1. Cu2 Hf1 Se5 Sr2 (space group C2/m, #12): r2SCAN (remark: doubtful: the gap is so narrow that the bands may be inverted) electron band mass 0.38 m_0
2. Rb1 S2 Y1 (space group R3̄m, #166): PET-OMAD-S (machine-learned potential) volume per atom 26 Å³/atom [lab value: volume 26.95 Å³/atom (302 K, diffraction)]
3. Al2 Ni1 Sr1 Zn1 (space group I4mm, #107), on the lattice of SrPtZnAl2: HSEsol density of states within about 0.2 eV of the Fermi energy 0.479 states/eV per atom
4. N6 Sc5 Y1 (space group P3̄m1, #164): HSE12s+SOC volume per atom 12 Å³/atom
5. Ga4In (space group C2/m): PET-OMat-S (machine-learned potential) volume per atom 22 Å³/atom
6. Nb2AlC (space group R-3m), +1.5% biaxial strain in the (0001) plane: HSE06 density of states within about 0.2 eV of the Fermi energy 0.397 states/eV per atom, average band velocity magnitude at EF 5.398 10⁵ m/s, strain energy 6.624 meV atom⁻¹, average of the two in-plane principal stresses (tension taken as positive) 4.375 GPa
7. Ag1 Ga2 Hf3 (space group P4/mmm, #123): PET-OMat-S (machine-learned potential) (remark: without LO-TO splitting) highest Γ-point phonon frequency 194 1/cm
8. Ni1 Pd2 Sc3 (space group P4/mmm, #123), -3% uniaxial strain along [110], other dimensions held: r2SCAN nearest-neighbor distance averaged over all atoms 2.734 angstrom, minimum distance from Sc to its nearest neighbors 2.688 angstrom, longest Sc bond length in the first coordination shell 3.417 angstrom